* MgHgGe₂P₄ (I4̄), -1.2% uniaxial deformation along [001]: r²SCAN onset energy of strong light absorption (abs. coeff. 10/μm) 2.133 eV, reflectance at 589 nm 39.25 %, n at 589 nm 4.314, extinction coefficient κ (λ = 589 nm) 0.405, n at 193 nm 1.603, extinction coefficient κ (λ = 193 nm) 2.345
* Ru₄Ni₅ (I4/mmm): PBEsol+DMFT theoretical VBM–CBM gap 0.00 eV
* WO3 (Pm-3m): PBEsol atomic volume 13.7 A^3/atom; vs lab value: WO3 (P21/c): volume 13.22 Å³/atom (diffraction)
* In4GaN5 (I-4), -1.2% biaxial strain in the (001) plane: HSE12 theoretical minimum direct band gap 1.262 eV, total energy per atom referenced to zero strain 2.338 meV per atom, direction-averaged in-plane stress σ_ip (positive for tension) -2.189 GPa; vs lab value: Ga0.2In0.8N (alloy, P63mc): band gap 0.98 eV (film, 10 K, photoluminescence)
* Li3Zn (Fm-3m): AM05 average DOS within approximately ±0.2 eV of the Fermi level 0.439 states/eV per atom, mean magnitude of the group velocity on the Fermi surface 7.613 10⁵ m/s
* IrPb (P63/mmc): TM atomic volume 20.8 A^3/atom; vs lab value: volume 19.21 Å³/atom (diffraction)
* InGa₂Al₃As₆ (P3m1): PET-OMat-S (machine-learned potential) C44 30.19 GPa, Poisson's ratio (Hill) 0.257, empirical Vickers hardness estimate 5.322 GPa, longitudinal sound speed in the polycrystalline material 4.937 km s⁻¹, polycrystalline transverse sound velocity 2.825 km s⁻¹, θ_D from elastic constants 321.4 K
* ordered VS₀.₅Se₁.₅ (Pmm2): HSEsol largest on-site spin moment 1.310 μB